Formula & Symmetry & System & Functional & Remark & Result & expt. \\
\hline
Cr$_{2}$F$_{3}$Cl$_{3}$ & - & nanosheet, in-plane uniaxial ε = +2.4%, ⊥ shortest lattice translation & r²SCAN & - & largest spin moment on one atom 2.873 μB & - \\
ZrCoTlF$_{7}$ & Cmcm & - & PBE+U & - & largest spin moment on one atom 2.800 μB & - \\
MgFeF4 & Cmmm & -2.25% uniaxial strain along [001], other dimensions held & GGA-PBEsol & - & largest spin moment on one atom 3.576 μB; energy relative to the unstrained cell 3.513 meV/atom; uniaxial stress, positive in tension -3.440 GPa & - \\
CoSbO4 & I-4m2 & +1.6% biaxial strain in the (100) plane, other dimensions held & GGA-PBE & doubtful & largest spin moment on one atom 0.951 μB & - \\
NiCoO$_{2}$ & P2/m & +0.8% biaxial strain parallel to (100) & AM05 & - & largest spin moment on one atom 2.397 μB & - \\
Ga$_{4}$Mn & Im-3m & (001) biaxial strain, ε$_{∥}$ = +2.4%, ε$_{⊥}$ = 0 & r²SCAN & - & largest spin moment on one atom 2.125 μB; mean in-plane stress, positive in tension 4.538 GPa & Ga4Mn (Im-3m): ordered moment 0.8 μB (for Mn, at 1.5 K, by neutron powder diffraction, on a polycrystal) \\
BaFe2P2O8 & P-1 & +2.4% uniaxial strain along [010], other dimensions held & GGA-PBE & - & largest spin moment on one atom 3.583 μB; energy relative to the unstrained cell 3.176 meV/atom; uniaxial stress, positive in tension 3.671 GPa & unstrained BaFe2P2O8 (R-3): ordered moment 5 μB (for Fe, powder neutron diffraction) \\
CoO & R3m & -3% biaxial strain in the (0001) plane, other dimensions held & PBE+U & - & largest spin moment on one atom 2.513 μB & unstrained CoO (Fm-3m): ordered moment 3.8 μB (for Co, bulk) \\
CrLiAsI & P3m1 & - & TPSS & - & largest spin moment on one atom 3.081 μB & - \\
NiBrI & R3m & -2% biaxial strain parallel to (0001) & rev-vdW-DF2 & - & largest spin moment on one atom 1.222 μB; energy relative to the unstrained cell 6.677 meV/atom; mean in-plane stress, positive in tension -2.070 GPa & - \\
Pt$_{2}$Gd$_{2}$Ge & Fdd2 & - & PBE+U & - & largest spin moment on one atom 6.990 μB & - \\
LaCr4Si2 & Pnnm & - & GGA-PBE & - & largest spin moment on one atom 0.000 μB & - \\
RuScSr$_{2}$O$_{6}$ & R-3 & - & AM05 & - & largest spin moment on one atom 1.717 μB & RuScSr2O6 (P21/c): ordered moment 1.97 μB (for Ru, 3 K, neutron powder diffraction) \\
VSe & Cmcm & +2.25% shear strain between [010] and [001] & optB86b-vdW+U & - & largest spin moment on one atom 2.608 μB & - \\
CrCeAsS & P4/nmm & - & HSE03 & - & largest spin moment on one atom 3.440 μB & - \\
sodium chromite (NaCrO$_{2}$) & C2/m & - & LDA+U & - & largest spin moment on one atom 2.734 μB & - \\
ZrVO4 & P-4m2 & - & GGA-PBEsol & - & largest spin moment on one atom 1.035 μB & - \\
Ni$_{3}$Fe$_{2}$ & R-3m & - & GGA-PBEsol & - & largest spin moment on one atom 2.413 μB & - \\
InAgPdRe & F-43m & external pressure of 4 GPa & GGA-PBEsol & doubtful & largest spin moment on one atom 1.492 μB & - \\
Cu$_{2}$F$_{3}$ & R-3c & - & HSEsol & - & largest spin moment on one atom 0.423 μB & - \\
CrAgF$_{5}$ & P2$_{1}$/c & - & r²SCAN & - & largest spin moment on one atom 2.710 μB & - \\
manganese titanate (MnTiO$_{3}$) & R3c & -2.25% biaxial strain parallel to (0001) & LDA & - & largest spin moment on one atom 4.311 μB & unstrained MnTiO3 (R3c): ordered moment 3.9 μB (for Mn, 2 K, neutron diffraction) \\
NiCu$_{2}$Te$_{3}$ & P-6m2 & - & HSEsol & - & largest spin moment on one atom 0.896 μB & - \\
HFeO$_{2}$ & P-1 & - & r²SCAN & - & largest spin moment on one atom 3.778 μB & HFeO2 (Pnma): ordered moment 3.8 μB (powder, for Fe, quoted from Bocquet and Kennedy) \\
NaMnO2 & P-1 & - & GGA-PBEsol & - & largest spin moment on one atom 3.036 μB & ordered moment 2.92 μB (for Mn, neutron powder diffraction) \\
nickel carbonate (NiCO$_{3}$) & R-3c & ↑↓↑↓ spin stacking of (10-10) planes & GGA-PBEsol & - & largest spin moment on one atom 1.554 μB & NiCO3 (R-3c): ordered moment 1.9 μB (for Ni, at 4.5 K, by neutron diffraction, on a powder) \\
ordered MnS$_{0.5}$Te$_{0.5}$ & Pm & uniaxial [100] strain of +1.5% & r2SCAN+rVV10 & - & largest spin moment on one atom 4.085 μB & - \\
VTiHf$_{2}$O$_{8}$ & P-42m & - & GGA-PBE & - & largest spin moment on one atom 0.947 μB & - \\
antifluorite K2ReCl6 & Fm-3m & - & PBE0@PBE & - & largest spin moment on one atom 2.174 μB & ordered moment 2.6 μB (for Re, 4.2 K) \\
ZnCoTe$_{2}$ & P-4m2 & using the MnZnTe$_{2}$ cell parameters & r²SCAN & - & largest spin moment on one atom 2.252 μB & - \\
gadolinium scandate (GdScO$_{3}$) & P3m1 & - & r²SCAN & - & largest spin moment on one atom 6.745 μB & - \\
CrBr3 & - & sheet, +0.5% biaxial strain in its plane & GGA-PBEsol & - & largest spin moment on one atom 2.853 μB & - \\